Computed values

| compound | space group | expt. | functional | result |
|---|---|---|---|---|
| two-layer pseudowollastonite (CaO3Si) | - | - | HSE | computed lowest direct bandgap 6.58 eV |
| Br2Cs2I5Tl3 | P4/mmm, tetragonal | - | r²SCAN+rVV10 | magnetic moment per atom 0.0 Bohr magnetons per atom |
| AlCo2Si | Fm-3m, cubic | - | r²SCAN | largest atom-resolved magnetic moment 0.74 μB; μ_0M_s 0.33 T; magnitude of the spin polarisation of the Fermi-level density of states 56 %; energy of the lowest non-ferromagnetic order relative to the ferromagnetic state 59 meV per magnetic atom |
| ordered Na0.5Li1.5SO4 | C2, monoclinic | - | HSE | computed lowest direct bandgap 7.65 eV; crystallographic density Dx 2.43 g/cc; ΔE vs. competing phases 48 meV atom⁻¹ |
| AgAsY | P4/nmm, tetragonal | - | r²SCAN | magnetic moment per atom 0.0 Bohr magnetons per atom |
| Al2B2MnO7 | R-3, rhombohedral | - | r²SCAN+U | magnetic moment per atom 0.4 Bohr magnetons per atom |
| HfMgO4Rb2 | P2/m, monoclinic | - | HSE | computed lowest direct bandgap 4.81 eV |
| Cl6ReV | Pmn21, orthorhombic | - | r²SCAN+U | formation energy -1.2 eV/atom |
| Lu2BiO4Br | Amm2 | - | r²SCANh | computed band gap 3.1 eV |
| SrHgPb | P63/mmc | - | r²SCAN | magnetic moment per atom 0.0 Bohr magnetons per atom |
| rock-salt ZrN | Fm-3m | band gap = 0 eV (a metal, no gap) | HSE | computed band gap 0.0 eV |
| LuO4SbU2 | P4/mmm, tetragonal | - | r²SCAN | atomic volume 17 Å3/atom |